Simulation summary

- Ta6W5Nb (Immm, No. 71): DFT-HSE06 energy of formation -0.1 eV per atom
- Ni4Au2CuAgPb8 (C2/m, No. 12), at 3 GPa: HISS density of states within about 0.4 eV of the Fermi level 0.384 states/eV per atom
- NbOF2 (P4/mmm, No. 123): DFT-HSE06 theoretical band gap 0.0 eV
- ordered Hf0.5Zr0.5PtPd2 (P4/mmm, No. 123), +0.8% biaxial strain in the (110) plane: vdW-DF3-opt2 (remark: doubtful: the average over energy may be far from the value at the Fermi level itself, and can even change the other way) density of states within about 0.2 eV of the Fermi level 0.307 states/eV per atom
- ordered Hg0.25Cd0.75Se0.5Te0.5 (R3m, No. 160), -3% biaxial strain in the (10-10) plane: PET-OMAD-S (machine-learned potential) volume 30 Å³ per atom
- Cd2ZnGe2O7 (P-421m, No. 113): DFT-HSE06 theoretical band gap 3.0 eV
- HfW3C2N2 (C2/m): DFT-HSE06 theoretical band gap 0.0 eV
- MgSc2Se4 (I-4, No. 82): optPBE-vdW hole mass (harmonic mean over directions) 3.429 m_e, shear modulus (Hill average) 9.21 GPa, Young's modulus (Hill average) 24.57 GPa, elastic constant C11 30.41 GPa, elastic constant C12 21.06 GPa
- ordered Ga2BiAs0.75Sb0.25 (P3m1, No. 156): PET-OMAD-S (machine-learned potential) elastic constant C44 17.36 GPa, Poisson's ratio (Hill average) 0.304, longitudinal speed of sound in a polycrystal 3.377 km/s, transverse speed of sound in a polycrystal 1.793 km/s, elastic Debye temperature 197.1 K
- C17H10FN3O2 (P-1, No. 2), at 3 GPa: HSE06+D3(BJ) (remark: doubtful: the cell isn't fully relaxed) volume 8 Å³ per atom [experiment: C17H10FN3O2 (P-1) at ambient pressure: volume 10.26 Å³/atom (293 K, diffraction)]
- BeIn2SiN4 (I-42m, No. 121): PET-OMat-S (machine-learned potential) volume 12 Å³ per atom
- Mg2TaO3 (C2/m, No. 12): DFT-r2SCAN density 7.735 g/cm³, mean distance to the nearest neighbour 2.065 Å, lattice constant a 5.212 Å, lattice constant b 9.546 Å, lattice constant c 2.867 Å, β of the conventional cell 123.3 °